Calculated properties

With HSE06+D3(BJ), we obtain for wurtzite boron phosphide a calculated smallest direct gap of 3.643 eV. Experimentally, BP (F-43m) has a smallest direct gap of 4.25 eV (film, photo- and electroreflectance).
With PBE, we obtain for Ta₃NbN₄O₄ (Cm) (-1% (100) biaxial strain) a calculated smallest direct gap of 2.218 eV.
Calculations on In₂Ga₂Se₃Te (Cm) (+2% (100) biaxial strain) with PBE+D3(BJ) yield a calculated band gap of 0.15 eV.
With PBEsol+U, we obtain for the magnesium nickel titanium oxide MgNiTi₂O₆ (R3) (ε_biax = +2% in the (0001) plane, all other strains zero) a largest spin moment on one atom of 1.752 μB.
With PET-OMat-S (machine-learned potential), we obtain for ReTcO6 (P4/mmm) a lowest optical phonon at the zone centre (negative if imaginary) of 38.60 cm⁻¹.
With PBEsol, we obtain for Cu2Ga3Al3 (P-4m2) (at 20 GPa) a lattice constant a of 3.714 Å, a lattice constant c of 7.515 Å, a density of 6.683 g/cm³, a mean distance to the nearest neighbour of 2.626 Å, a shortest distance from Al to its first shell of neighbours of 2.626 Å and a longest distance from Al to its first shell of neighbours of 2.644 Å.
Calculations on SnC (P63mc) with PBE yield a volume of 16.4 Å³/atom.
With PBEsol, we obtain for SiGe (Cm) a volume of 21.4 Å³/atom.
Calculations on cuprostibite (dicopper antimonide) (-1.5% strain along the [110] axis, no transverse cell relaxation) with AM05 yield a density of states within about 0.2 eV of the Fermi level of 0.278 states/eV per atom, an energy relative to the unstrained cell of 1.914 meV/atom and a uniaxial stress, positive in tension of -2.396 GPa.
With PET-OMAD-S (machine-learned potential), we obtain for cubic perovskite SrNbO₃ (remark: without LO-TO splitting) a highest zone-center phonon frequency of 612 cm-1.
With PET-OMAD-S (machine-learned potential), we obtain for c-silicon a volume of 20.1 Å³/atom. Experimentally, Si (Fd-3m) has a volume of 20.02 Å³/atom (298 K, diffraction).
Calculations on PtCuAl4 (P4/mmm) with revTPSS (remark: doubtful: it includes the strain energy of another functional's geometry) yield a formation energy of -0.27 eV/atom.
Calculations on FeB (iron monoboride) (Pnma) (+2% (010) biaxial strain) with PBEsol yield a longest distance from Fe to its first shell of neighbours of 2.167 Å and a strain normal to the (010) plane of -2.079 %.
Calculations on Ru2NbN2 (R3m) with PBE (remark: doubtful: the cell's symmetry or starting geometry may have kept it from a lower structure) yield a formation energy of 0.19 eV/atom.
With PBE, we obtain for the platinum palladium silicide PtPdSi (P-62m) a volume of 14.7 Å³/atom.
With GLLB-SC, we obtain for defect chalcopyrite cadmium gallium selenide (I-4) (+1% (110) biaxial strain) a calculated band gap of 2.46 eV. Experimentally, unstrained CdGa2Se4 (I-4) has a band gap of 2.43 eV (single crystal, photoelectric measurements).
With PBEsol, we obtain for Cd₂ZnSTe₂ (Imm2) (+1% (001) biaxial strain) a calculated smallest direct gap of 0.686 eV.
With PBEsol, we obtain for the tantalum tin carbide TaSnC₂ (P6₃mc) (at 5 GPa) a density of states within about 0.2 eV of the Fermi level of 0.306 states/eV per atom.
Calculations on Ti₅Ga₄ intermetallic (P6₃/mcm) (-0.8% (0001) biaxial strain) with PBEsol yield a volume of 15.4 Å³/atom. Measurements on unstrained Ti5Ga4 (P63/mcm) find a volume of 16.21 Å³/atom (diffraction).
Calculations on the chromium tungsten nitride CrWN₂ (R-3m) with PBEsol (remark: not the ground state) yield a formation energy of -0.28 eV/atom.
Calculations on CoFe intermetallic (Cmmm) (+1% strain applied along the [001] axis) with PBEsol (remark: doubtful) yield a net magnetic moment of 2.13 μB/atom. In experiments on unstrained CoFe (phase not stated), the saturation moment per atom is 2.4 μB (293 K).
Calculations on the cobalt nickel silicide CoNi₂Si₆ (P-3m1) (+2.4% strain along the [0001] axis, no transverse cell relaxation) with SevenNet-0 (machine-learned potential) yield an energy relative to the unstrained cell of 4.185 meV/atom and a uniaxial stress, positive in tension of 4.229 GPa.
With PBEsol, we obtain for Co₄N (tetracobalt nitride) (Pm-3m) (in the ferromagnetic phase) a lattice constant a of 3.669 Å, a density of 8.394 g/cm³ and a mean distance to the nearest neighbour of 1.987 Å. As measured, Co4N (Pm-3m) has a = 3.738 Å.
Calculations on Pd (Fm-3m) with LDA yield a volume of 14.2 Å³/atom. Experiment gives it a volume of 14.71 Å³/atom (diffraction).
With PBE+D3(BJ), we obtain for HfSnP₂I₂ (Pm) a lattice constant a of 6.091 Å, a lattice constant b of 3.874 Å, a lattice constant c of 7.024 Å, a density of 6.142 g/cm³, a mean distance to the nearest neighbour of 2.682 Å and a β of the conventional cell of 91.35 °.
Calculations on Zr₂HfGeO₈ (Cm) (at the lattice parameters of Zr₂TiGeO₈) with HSE06 yield a calculated smallest direct gap of 5.893 eV.
Calculations on SbFeO2F2 (C2/c) (at 6 GPa) with r2SCAN yield a net magnetic moment of 0.00 μB/atom.
With PBEsol, we obtain for Pr2O3 (P-3m1) (+3% uniaxial strain along [1-100], other dimensions held) a density of states within about 0.2 eV of the Fermi level of 2.211 states/eV per atom, a spin polarisation near the Fermi level of 100 %, a largest spin moment on one atom of 1.867 μB, an energy relative to the unstrained cell of 8.056 meV/atom and a uniaxial stress, positive in tension of 6.262 GPa.
With r2SCAN, we obtain for In3AlN4 (Pm) (+2% uniaxial strain along [100], other dimensions held) a mean distance to the nearest neighbour of 2.035 Å, a shortest distance from In to its first shell of neighbours of 2.127 Å and a longest distance from In to its first shell of neighbours of 2.236 Å.
With PBE+D3(BJ), we obtain for SnSSe (Cm) (ε_biax = +2% in the (001) plane, all other strains zero) an energy relative to the unstrained cell of 5.027 meV/atom and a mean in-plane stress, positive in tension of 1.641 GPa.
Calculations on titanium dioxide-II (Pbcn) (+1.6% strain along the [001] axis, no transverse cell relaxation) with LAK (remark: doubtful) yield a mean electron effective mass of 2.05 m_e. Experiment gives unstrained TiO2 (anatase, I41/amd) an electron mass of 1 m_e (single crystal).
With PBEsol, we obtain for Ge₂CO₆ (C2) (+0.8% (001) biaxial strain) a calculated smallest direct gap of 3.737 eV.